Computed values

HSE06 run on rhombohedral Pt2 S3 Se3 Ti1 in R3, no. 146 finished: calculated smallest valence-to-conduction band gap at the same k-point = 1.661 eV
HSE06+D3 run on C8H14O6Se2 in P-1 finished: calculated smallest valence-to-conduction band gap at the same k-point = 5.992 eV
r2SCAN run on orthorhombic Hf1 Mg1 O5 Ti1 in Cmc21, no. 36, +0.8% biaxial strain in the (001) plane finished: calculated smallest valence-to-conduction band gap at the same k-point = 3.724 eV
MS0 run on CaC4O4 in I41/amd finished: calculated smallest valence-to-conduction band gap at the same k-point = 4.568 eV
evGW0@r2SCAN run on stannite Cu2ZnSiTe4, -3% biaxial strain in the (110) plane finished: calculated smallest valence-to-conduction band gap at the same k-point = 0.712 eV [experiment: unstrained Cu2ZnSiTe4 (stannite, I-42m): band gap 1.47 eV (300 K, direct)]
GW (G0W0@r2SCAN) run on tetragonal Ag1 C2 Cs1 in P42/mmc, no. 131 finished: calculated smallest valence-to-conduction band gap at the same k-point = 4.228 eV
LDA run on monoclinic C6H6F8O6 in C2/c, no. 15, at 1 GPa finished: calculated smallest valence-to-conduction band gap at the same k-point = 4.735 eV
HSE06 run on cubic Hf1 K1 O6 Ti1 Y1 in F-43m, no. 216, on the lattice of KLaHfTiO6 finished: calculated smallest valence-to-conduction band gap at the same k-point = 3.730 eV
HSE06 run on monoclinic gallium orthovanadate (GaVO4) in C2/m, no. 12 finished: calculated smallest valence-to-conduction band gap at the same k-point = 3.764 eV
RS-DDH run on hcp Ar in P63/mmc finished: calculated smallest valence-to-conduction band gap at the same k-point = 14.07 eV [experiment: Ar (Fm-3m): band gap 14.15 eV]
evGW0@r2SCAN run on triclinic C15H10O2 in P-1, no. 2 finished: calculated smallest valence-to-conduction band gap at the same k-point = 3.789 eV
HSE06 run on BeHg3Se3Te in Amm2 finished: calculated smallest valence-to-conduction band gap at the same k-point = 0.316 eV, harmonic mean of the directional hole effective masses = 0.106 mₑ
LDA run on Sb2AsS2 in C2/m, +3% biaxial strain in the (100) plane finished: calculated smallest valence-to-conduction band gap at the same k-point = 0.427 eV
LDA run on trigonal ordered Mg0.5Hg0.5S0.25Se0.75 in P3m1, no. 156, on the lattice of Mg2Cd2SSe3 (remark: doubtful: the gap is so narrow that the bands may be crossed or inverted) finished: calculated smallest valence-to-conduction band gap at the same k-point = 0.139 eV
LDA run on monoclinic Be3 Hg2 Se3 Te2 in Cm, no. 8, +2% uniaxial strain along [010] finished: calculated smallest valence-to-conduction band gap at the same k-point = 0.569 eV
DD-RSH-CAM run on rhombohedral borane trimethylamine complex (C3H12BN) in R3m, no. 160, at 3 GPa finished: calculated smallest valence-to-conduction band gap at the same k-point = 10.49 eV